{"compound": "tetragonal BaCd2AuZn", "space_group": "No. 107", "method": "vdW-DF-cx", "remark": "doubtful: it includes the strain energy of another functional's geometry", "energy of formation [eV per atom]": -0.38}
{"compound": "monoclinic NaLiZnGeSe4", "space_group": "No. 7", "method": "DFT (PBEsol)", "mean electronic relative permittivity": 5.772, "long-wavelength refractive index (mean over directions)": 2.402}
{"compound": "orthorhombic W2RhNi", "space_group": "No. 25", "method": "r2SCAN meta-GGA", "density [g/cm³]": 15.79, "mean distance to the nearest neighbour [Å]": 2.660, "lattice constant a [Å]": 2.701, "lattice constant b [Å]": 4.338, "lattice constant c [Å]": 4.749, "mean distance from the Rh site to its 12 nearest neighbours [Å]": 2.703}
{"compound": "Mg2ZnSeTe2", "space_group": "I-4m2", "method": "LAK", "volume [Å³ per atom]": 30.4}
{"compound": "orthorhombic CoSi", "space_group": "No. 71", "system": "with the lattice vectors of RuSi", "method": "r2SCAN meta-GGA", "remark": "doubtful: differences from other cells or methods may come from unequal k-meshes, smearings or other settings", "lowest optical phonon at the zone centre (negative if imaginary) [cm⁻¹]": 154.6}
{"compound": "trigonal Cs3BrI2", "space_group": "No. 164", "method": "HSE06 hybrid DFT", "theoretical smallest direct gap [eV]": 4.862}
{"compound": "trigonal Cd3Se2Te", "space_group": "No. 156", "method": "WC", "energy of formation [eV per atom]": -0.48}
{"compound": "cubic TaMo", "space_group": "No. 227", "method": "LAK", "volume [Å³ per atom]": 17.4}
{"compound": "cubic Mn2IrIn", "space_group": "No. 216", "method": "r2SCAN meta-GGA", "remark": "not the ground state; without LO-TO splitting", "top optical phonon [cm⁻¹]": 229}
{"compound": "cubic Ca4Zr3PbO12", "space_group": "No. 229", "method": "MACE-MPA-0 (machine-learned potential)", "remark": "without LO-TO splitting", "top optical phonon [cm⁻¹]": 804}
{"compound": "rhombohedral Bi2Se3", "space_group": "R-3m", "system": "-3% uniaxial strain along [0001]", "expt.": "unstrained Bi2Se3 (rhombohedral, R-3m): highest zone-centre phonon 174 cm⁻¹ (Raman spectroscopy)", "method": "r2SCAN+D3(BJ)", "remark": "without LO-TO splitting", "top optical phonon [cm⁻¹]": 182}
{"compound": "CaScCu2Sn2", "space_group": "P-3m1", "method": "MACE-MPA-0 (machine-learned potential)", "volume [Å³ per atom]": 21.7}
{"compound": "tetragonal Ba2Ag2SeTeF2", "space_group": "No. 99", "method": "DFT (PBEsol)", "elastic Debye temperature [K]": 216.2}
{"compound": "tetragonal BaY4Ca", "space_group": "No. 123", "method": "HSE06 hybrid DFT", "density of states within about 0.2 eV of the Fermi level [states/eV per atom]": 1.578}
{"compound": "Ru2Pt3", "space_group": "R-3m", "system": "+1.6% biaxial strain in the (0001) plane", "method": "DFT (PBEsol)", "remark": "without LO-TO splitting", "top optical phonon [cm⁻¹]": 265}
{"compound": "trigonal RbNaPH", "space_group": "No. 156", "method": "r2SCAN meta-GGA", "hole mass (harmonic mean over directions) [m_e]": 1.255}
{"compound": "trigonal SrNiSO6", "space_group": "No. 149", "method": "HISS+SOC", "elastic constant C33 [GPa]": 201.4, "elastic constant C44 [GPa]": 55.32, "Poisson's ratio (Hill average)": 0.279, "longitudinal speed of sound in a polycrystal [km/s]": 7.412, "transverse speed of sound in a polycrystal [km/s]": 4.104, "elastic Debye temperature [K]": 610.1}
{"compound": "BaMgNF", "space_group": "P4/nmm", "method": "TASK", "theoretical band gap [eV]": 3.80}
{"compound": "tetragonal NaCd2GaS4", "space_group": "No. 121", "method": "rev-vdW-DF2", "mean electron mass [electron masses]": 0.17}
{"compound": "tetragonal LiCuHgSiS4", "space_group": "No. 82", "method": "r2SCAN meta-GGA", "volume [Å³ per atom]": 19.8}
{"compound": "orthorhombic Ta2O5", "space_group": "No. 65", "expt.": "Ta2O5 (phase not stated): electronic permittivity 4.84 (refractive index squared), refractive index 2.24 (single crystal, at 514.5 nm)", "method": "DFT (PBEsol)", "mean electronic relative permittivity": 5.412, "long-wavelength refractive index (mean over directions)": 2.326}
{"compound": "rhombohedral Ge3Sn", "space_group": "No. 160", "method": "optB86b-vdW", "density of states within about 0.2 eV of the Fermi level [states/eV per atom]": 0.068}
{"compound": "wurtzite MnO", "space_group": "No. 186", "method": "SCAN+rVV10", "remark": "not the ground state", "net moment [μB per atom]": 2.50}
{"compound": "orthorhombic SrAl2O4", "space_group": "No. 40", "expt.": "SrAl2O4 (P21): band gap 6.5 eV", "method": "DD-r2SCANH", "theoretical band gap [eV]": 7.56}